Li2(N2H4)(BH4)2 (P212121): calculated and measured properties

Volume
- expt.: 8.78 Å³/atom (298 K, diffraction)
- calculated, r2SCAN+rVV10: 7.89 Å³/atom